| compound | space group | method | remark | result | measured |
|---|---|---|---|---|---|
| Ti₂Hf₃Nb₂C₇ | Imm2 | DFT (PBEsol) | - | longest distance from Ti to its first shell of neighbours 2.241 Å | - |
| L12 FePd₃ | - | DFT (PBE) | - | elastic constant C44 93.29 GPa; largest spin moment on one atom 3.297 μB; Poisson's ratio (Hill average) 0.324; longitudinal speed of sound in a polycrystal 4.944 km/s; transverse speed of sound in a polycrystal 2.524 km/s; elastic Debye temperature 343.8 K | C44 90 GPa (L12 ordered (Cu3Au type), 80 K), ordered moment 2.7 μB (Cu3Au type, for Fe) |
| LaBiGa₂O₆ | R3 | SevenNet-0+D3(BJ) (machine-learned potential) | - | lowest optical phonon at the zone centre (negative if imaginary) 102.7 cm⁻¹ | - |
| Sc6Fe2Sn | Immm | DFT (PBE) | - | lattice constant a 8.869 Å; lattice constant b 8.898 Å; lattice constant c 9.357 Å | - |
| CrNbS₄ | P6̄m2 | DFT-LDA | doubtful | density of states within about 0.2 eV of the Fermi level 0.492 states/eV per atom | - |
| GdSc₃O₆ | Cm | MACE-MPA-0 (machine-learned potential) | - | shear modulus (Hill average) 37.68 GPa; Young's modulus (Hill average) 101.6 GPa | - |
| Ge₂ZrTiO₆ | I4mm | DFT (PBEsol) | - | formation energy -2.30 eV per atom | - |
| Sn₃GeSi₂N₈ | Pm | PET-MAD-S 1.6 (machine-learned potential) | - | volume 13.4 Å³ per atom | - |